- HfNbGe2O8 [I-4]: MACE-MPA-0 (machine-learned potential) elastic constant C44 73.31 GPa
- Mn2Ni4InGa [R-3m, #166], -2.4% strain applied along the [1-100] axis: GGA-PBEsol average DOS within approximately ±0.2 eV of the Fermi level 0.654 states/eV per atom, DOS spin polarization near EF -28.56 %, maximum local spin moment 3.347 Bohr magnetons, ΔE vs. the undeformed cell 2.893 meV per atom, applied uniaxial stress (σ > 0 for tension) -2.911 GPa
- CoPt2NiV4 [Pm, #6]: revPBE average DOS within approximately ±0.2 eV of the Fermi level 0.910 states/eV per atom, DOS spin polarization near EF 15.92 %, maximum local spin moment 0.906 Bohr magnetons
- WMoS4 [P-6m2], +2.4% biaxial strain in the (0001) plane: PBE+D3(BJ) (remark: without LO-TO splitting) highest-frequency Γ mode without LO–TO splitting 456 cm^-1
- SrBaZr2O6 [P4/mmm, #123], +0.75% strain applied along the [100] axis: GGA-PBEsol ΔE vs. the undeformed cell 0.662 meV per atom, applied uniaxial stress (σ > 0 for tension) 2.183 GPa
- Mn2Fe3 [Fmmm, #69], +2.4% strain applied along the [010] axis: GGA-PBEsol total magnetic moment per atom 1.6 Bohr magnetons per atom
- In3GaTe2Se2 [F222, #22], +1.5% (100) biaxial strain: GGA-PBE (remark: doubtful: the gap is so narrow that the bands may be crossed or inverted) calculated energy gap 0.1 eV
- TaNbCo6 [P-6m2, #187], -0.75% strain applied along the [11-20] axis: GGA-PBE c-axis length 4.151 Å, ρ_calc 10.92 g/cm3, average nearest-neighbor distance 2.471 Å, smallest first-neighbour distance of tantalum 2.564 Å, maximum distance from Ta to its first-shell neighbors 2.602 Å, mean transverse strain ε_trans 0.205 %
- MnNi2In [Fm-3m, #225]: GGA-PBEsol total magnetic moment per atom 1.1 Bohr magnetons per atom [measured: saturation moment per atom = 1.1 μB (powder, ground-state spontaneous magnetisation)]
- In2PAs [P-4m2, #115], +2% (110) biaxial strain: GGA-PBE (remark: without LO-TO splitting) highest-frequency Γ mode without LO–TO splitting 274 cm^-1
- AuCuSb [Pmm2], -0.5% biaxial strain in the (001) plane: PET-OMAD-S (machine-learned potential) mean atomic volume 18 Å^3/atom
- GaAlN2 [R-3m, #166], P = 12 GPa: r2SCAN+rVV10 calculated energy gap 3.4 eV
- NbW3S8 [Cmcm, #63]: PBE+D3(BJ) mean atomic volume 18 Å^3/atom
- MnPd2 [Pnma, #62], +2% (001) biaxial strain: DFT-LDA average DOS within approximately ±0.4 eV of the Fermi level 0.583 states/eV per atom, maximum local spin moment 3.655 Bohr magnetons [measured: unstrained MnPd2 (orthorhombic, Pnma): ordered moment = 4 μB (powder, for Mn, sample with 32 at% Mn, neutron diffraction)]
- zinc-blende SiSn: PET-MAD-S 1.6 (machine-learned potential) (remark: without LO-TO splitting) highest-frequency Γ mode without LO–TO splitting 337 cm^-1
- tin(II) oxide, ultrathin sheet: GGA-PBE electron affinity 2.4 eV
- Sr3SnTi2O9 [P-3m1, #164]: DFT-LDA calculated energy gap 2.6 eV
- Mo2SeTe3 [P3m1], -1.5% biaxial strain in the (0001) plane: PBE+D3(BJ) out-of-plane strain ε⊥ for the (0001) orientation 0.689 %
- InFeO3 [R32, #155], -1.5% strain applied along the [0001] axis: GGA-PBE mean transverse strain ε_trans 0.395 %
- La4InSnSi4 [P4/m]: GGA-PBE mean atomic volume 26 Å^3/atom
- Mg3Y2Sb4 [P-43m, #215]: r²SCAN ρ_calc 3.850 g/cm3, average nearest-neighbor distance 2.932 Å, lattice constant a 6.827 Å, mean distance between the antimony site and the 5 closest atoms 2.948 Å
- NiAg2Hg [C2/m, #12], +0.8% (100) biaxial strain: GGA-PBE average DOS within approximately ±0.2 eV of the Fermi level 0.476 states/eV per atom, mean carrier speed at the Fermi energy 6.359 10⁵ m/s, ΔE vs. the undeformed cell 0.936 meV per atom, mean biaxial stress (tension positive) 1.029 GPa
- double perovskite MgLa2TiO6, [010]–[100] shear strain: +2.25%: GGA-PBEsol average nearest-neighbor distance 2.050 Å, smallest first-neighbour distance of magnesium 2.038 Å, maximum distance from Mg to its first-shell neighbors 2.094 Å
- cubic barium metatitanate, with the lattice vectors of PbTiO3: SCAN calculated smallest direct gap 2.322 eV [measured: unstrained BaTiO3 (Pm-3m): band gap = 3.41 eV (thermal gap from high-temperature equilibrium conductivity (above 600 C), conductivity minimum vs PO2)]
- rock-salt aluminium arsenide, -1.5% (001) biaxial strain: PET-OMAD-S (machine-learned potential) ΔE vs. the undeformed cell 5.636 meV per atom, mean biaxial stress (tension positive) -3.468 GPa
- WMo [P2/m, #10], +3% (001) biaxial strain: GGA-PBEsol maximum distance from Mo to its first-shell neighbors 2.805 Å, out-of-plane strain ε⊥ for the (001) orientation -2.456 %
- Ga5AlN6 [P3m1, #156]: GFN1-xTB (tight binding) mean atomic volume 13 Å^3/atom
- In2AsSb [P-4m2]: DFT-LDA average DOS within approximately ±0.2 eV of the Fermi level 0.399 states/eV per atom, mean carrier speed at the Fermi energy 9.708 10⁵ m/s
- Li3SbAs2Cl2 [Fmm2, #42], P = 3 GPa: GGA-PBEsol calculated energy gap 0.0 eV
- WMoS3Se [P3m1, #156]: PET-OMat-S+D3(BJ) (machine-learned potential) mean atomic volume 18 Å^3/atom
- D03 Fe3Ga, P = 5 GPa: WC total magnetic moment per atom 1.4 Bohr magnetons per atom
- Cr5Mn5Ni2O16 [Cm, #8]: r²SCAN maximum local spin moment 4.430 Bohr magnetons